First-principles data

MACE-MPA-0 (machine-learned potential) run on HfZrNb2N4 in Pmmm, +2.25% biaxial strain in the (100) plane finished: V/N = 11.8 Å3/atom
AM05 run on monoclinic Cd4SSe2Te in Cm, -1% uniaxial strain along [010] finished: harmonic average of the effective mass of holes over crystal directions = 0.166 m₀
PBE+D3(BJ) run on orthorhombic barium chloride in Pnma finished: static dielectric constant = 10.4 [measured: static permittivity 9.81 (298 K)]
DFT-PBEsol run on tetragonal intermetallic Fe5Co4Pd in P4/m finished: net magnetic moment μ = 2.11 Bohr magnetons per atom
PBEsol+D3(BJ) run on rhombohedral TlAlPAs in R3m finished: V/N = 24.1 Å3/atom
DFT-PBEsol run on rhombohedral Mg2Cd3S4Se in R3m finished: conduction-band effective mass = 0.16 m₀
DFT (LDA) run on rhombohedral Cd2AsI in R3m finished: V/N = 31.0 Å3/atom
DFT-r2SCAN run on monoclinic CdZn2SeTe2 in Cm, -1.2% biaxial strain in the (010) plane finished: harmonic average of the effective mass of holes over crystal directions = 0.242 m₀, strain-induced change in total energy = 2.416 meV per atom, average in-plane stress (tensile positive) = -1.138 GPa
DFT-HSE06 run on zincblende boron phosphide in F-43m finished: theoretical energy band gap = 2.01 eV [measured: band gap 2.1 eV (zincblende, 300 K)]
EAM (force field) run on orthorhombic intermetallic W6Mo in Fmmm, -1% biaxial strain in the (010) plane finished: strain-induced change in total energy = 5.666 meV per atom, average in-plane stress (tensile positive) = -5.830 GPa
DFT-PBEsol run on CdMgSSe in P3m1 finished: ρ_calc = 4.050 g/cc, average nearest-neighbor distance = 2.497 Å, unit cell dimension a = 4.173 Å, c-axis lattice parameter = 6.737 Å, ⟨dNN⟩ (Mg site, 4-fold coordination) = 2.526 Å
DFT-r2SCAN run on hexagonal Sn3Zr3P5N3 in P-6 finished: formation energy = -0.39 eV/atom
LAK run on La3Re2O10 in C2/m, -1.5% biaxial strain in the (001) plane finished: maximum site-projected spin moment = 0.351 μ_B
PET-OMAD-S (machine-learned potential) run on rhombohedral titanium tungsten nitride TiWN2 in R-3m finished: formation energy = -1.00 eV/atom
DFT-r2SCAN run on rutile titania (remark: doubtful) finished: conduction-band effective mass = 0.88 m₀ [measured: TiO2 (anatase, I41/amd): electron mass 1 m_e (approximate)]
DFT (LDA) run on tetragonal titanium nitride Ti8N5 in P-4m2 finished: DOS near EF (about ±0.4 eV) = 0.578 states/eV per atom
DFT-PBE run on orthorhombic GaAl6PAs6 in Imm2, +4.5% shear strain between [010] and [100] finished: harmonic average of the effective mass of holes over crystal directions = 0.231 m₀, strain-induced change in total energy = 4.187 meV per atom, shear stress = 1.286 GPa
SCAN run on BiMn2SbO6 in R3, spins ferromagnetic finished: maximum site-projected spin moment = 3.817 μ_B
PET-OMAD-S (machine-learned potential) run on Ti2Pt2SiGe in P-4m2, -1.2% uniaxial strain along [100] finished: lowest zone-centre optic mode frequency (negative when imaginary) = 104.6 1/cm
CHGNet 0.3.0 (machine-learned potential) run on rhenium ditelluride, 2D sheet (remark: without LO-TO splitting) finished: highest Γ-point phonon frequency = 185 1/cm
DFT-r2SCAN run on rhombohedral hafnium titanium vanadium nitride HfTi2V2N5 in R-3m finished: V/N = 9.6 Å3/atom
HSE06@PBE run on SnGeSiN4 in Pm, -1% uniaxial strain along [100] finished: theoretical energy band gap = 3.01 eV
DFT-r2SCAN run on FeNi in Pm-3m finished: ρ_calc = 8.281 g/cc, average nearest-neighbor distance = 2.462 Å, unit cell dimension a = 2.843 Å, ⟨dNN⟩ (Ni site, 8-fold coordination) = 2.462 Å [measured: FeNi (tetrataenite, P4/mmm): density 8.275 g/cm³ (calculated from cell)]
GLLB-SC run on rhombohedral BiAlO3 (remark: doubtful: the k-points may have missed a band edge, or a crossing of bands) finished: harmonic average of the effective mass of holes over crystal directions = 1.892 m₀
DFT-PBEsol run on Ti3SnS8, sheet finished: theoretical energy band gap = 0.00 eV
AM05+U run on monoclinic tin zinc oxide SnZnO2 in Cm, at 12 GPa (remark: doubtful: it includes the strain energy of another functional's geometry) finished: enthalpy relative to the R-3m phase = -189.8 meV per atom
MACE-MPA-0 (machine-learned potential) run on AlB2-type MgB2 in P6/mmm (remark: without LO-TO splitting) finished: highest Γ-point phonon frequency = 584 1/cm
PET-OMAD-S (machine-learned potential) run on trigonal Ge3S2Se in P-3m1 finished: second-order elastic constant C44 = 60.05 GPa, Poisson's ratio from the Hill-averaged bulk and shear moduli = 0.276, longitudinal sound speed in the polycrystalline material = 4.822 km s⁻¹, vt (polycrystal) = 2.682 km s⁻¹, Debye temperature from elastic constants = 328.6 K
DFT-PBE run on monoclinic Ti5Mo2C3N4 in Cm finished: DOS near EF (about ±0.4 eV) = 0.411 states/eV per atom
DFT-r2SCAN run on rhombohedral potassium mercury arsenide K4HgAs2 in R-3m finished: conduction-band effective mass = 0.28 m₀
PET-OMat-S (machine-learned potential) run on calcite-type aluminum orthoborate in R-3c, +1.5% biaxial strain in the (0001) plane finished: V/N = 8.3 Å3/atom [measured: unstrained AlBO3 (R-3c): volume 7.91 Å³/atom (diffraction)]
DFT-PBE run on In2HfMnSi2 in P-3m1 finished: V/N = 18.5 Å3/atom